| compound | symmetry | case | functional | computed electronic band gap [eV] | experiment |
|---|---|---|---|---|---|
| HgAgBrI | P3m1 | - | DFT (LDA) | 0.00 | - |
| WMn2Sn | Fm-3m | biaxially strained by +3.6% in the (001) plane | DFT-PBEsol | 0.00 | - |
| WMoS3Se | P3m1 | under biaxial strain of -2.25% in the (0001) plane, other dimensions fixed | HSE06@PBE | 1.20 | - |
| gallium monoiodide (GaI) | C2/m | - | HSE06@PBE | 1.30 | - |
| AgCu3O8 | Amm2 | - | r2SCAN+rVV10 | 0.00 | - |
| In2AlN3 | Cmc2_1 | biaxially strained by +3% in the (001) plane | DFT-PBE | 0.46 | - |
| ordered MnSe0.5Te0.5 | P-6m2 | biaxially strained by -2.4% in the (0001) plane | DFT-PBE | 0.00 | MnSe0.5Te0.5 (alloy, P63mc): band gap = 2.7 eV (film, UV-visible optical transmission) |
| zinc-blende BeSe | F-43m | +2% uniaxial strain along [110], other dimensions held | GW (G0W0@PBEsol) | 3.57 | unstrained BeSe (F-43m): band gap = 4.2 eV |
| KBe2BO3F2 | R32 | initial structure: C2 | DFT-PBEsol | 6.22 | optical gap = 8.45 eV (UV absorption edge) |
| ordered InSe0.75S0.25 | - | 2D slab, under an in-plane biaxial strain of +0.8% | DFT-r2SCAN | 1.85 | - |
| KLaSiS4 | P2_1/m | -1.5% [100] uniaxial strain | HSE06@PBE | 3.86 | - |
| NbRu2Al | P4/mmm | - | DFT-r2SCAN | 0.00 | - |